Calculated properties

mBJ predicts that AlIn2N8Sc5 in P2 (-2.25% isotropic strain within the (001) plane) has a computed smallest direct gap of 2.246 eV.

HSEsol gives Ba2O6TiZr in P4mm (initial space group Cm) a computed smallest direct gap of 3.839 eV.

PBE0@PBE predicts that GaInO3 in Cm (uniaxial strain ε = -0.75% along [010]) has a computed smallest direct gap of 3.857 eV. As measured, unstrained GaInO3 (β-Ga2O3 type, C2/m) has a band gap of 3.3 eV (approximate).

HSE06@PBE predicts that cubic Ba2BiO6Ta has a computed smallest direct gap of 3.890 eV. When Ba2BiO6Ta (R-3) is measured, the band gap is 3.2 eV (film, 40 nm, optical absorption).

DFT-PBEsol gives Al2LuO6Y in P-3m1 (external pressure of 5 GPa) a computed smallest direct gap of 4.147 eV.

LDA (VWN) predicts that MgCl2 in P42/mnm has a computed smallest direct gap of 4.374 eV. Measurements on MgCl2 (R-3m) find a band gap of 7.5 eV (estimated from Cl K X-ray emission and absorption spectra).

DFT-r2SCAN gives BaFeH6Mg in F-43m a computed smallest direct gap of 2.004 eV.

HSE06@PBE predicts that wurtzite AlN in P63mc (+2.25% shear strain between [1-100] and [0001]) has a computed smallest direct gap of 5.513 eV. In the lab, unstrained AlN (2H, P63mc) shows a band gap of 6.2 eV (direct).

optB86b-vdW gives Bi2Te3 in R-3m (+0.75% biaxial strain in the (0001) plane) a computed smallest direct gap of 0.183 eV. Experimentally, unstrained Bi2Te3 (R-3m) has a smallest direct gap of 0.18 eV.

DFT (LDA) gives ScAlN2 in R-3m (+1% uniaxial strain along [11-20]) a computed smallest direct gap of 2.434 eV.

DFT-PBE gives 21R-SiC in R3m a computed smallest direct gap of 2.949 eV. Measurements on SiC (3C, F-43m) find a smallest direct gap of 6.0 eV (298 K).

GW (G0W0@PBE) predicts that GeO4Sn in Cmmm has a computed smallest direct gap of 1.987 eV.

DFT-HSE06 gives MgZnO2 in P3m1 a computed smallest direct gap of 3.611 eV. In experiments on MgZnO2 (alloy, P63mc), the band gap is 4.5 eV (film).

mBJ gives AgLiS in Cmcm a computed smallest direct gap of 2.408 eV.

PBE0 gives 2H delafossite copper indium oxide (-3.6% isotropic strain within the (0001) plane) a computed smallest direct gap of 3.478 eV.

DFT-PBE gives SnGe2Si7 in R3m a computed smallest direct gap of 0.341 eV.

WC predicts that Li2ZrMoO6 in R3 has a computed smallest direct gap of 2.712 eV.

HSE06@PBE predicts that F4HgRb2 in I4/mmm (external pressure of 0.5 GPa) has a computed smallest direct gap of 5.311 eV.

HSE06@PBE gives Al2GaInSb4 in P-42m a computed smallest direct gap of 0.839 eV.

GW (G0W0@PBE) gives AlAs3Ga2 in P3m1 (biaxially strained by +3% in the (0001) plane, cell otherwise fixed) a computed smallest direct gap of 0.773 eV.

DFT-r2SCAN predicts that HgS6Zn5 in Pm (at the lattice parameters of HgZn5Se6) has a computed smallest direct gap of 1.319 eV.

HSE06@PBE gives zinc germanium nitride (ZnGeN2) in P21/c (uniaxial strain ε = -1% along [100]) a computed smallest direct gap of 2.783 eV. In experiments on unstrained ZnGeN2 (Pna21), the band gap is 3.4 eV (photoluminescence).

DFT-PBE gives PbCdSeTe in R3m (remark: doubtful: the gap is so narrow that the bands may be crossed or inverted) a computed smallest direct gap of 0.840 eV.

rev-vdW-DF2 predicts that GeSc2Te4 in I-4m2 has a computed smallest direct gap of 0.162 eV.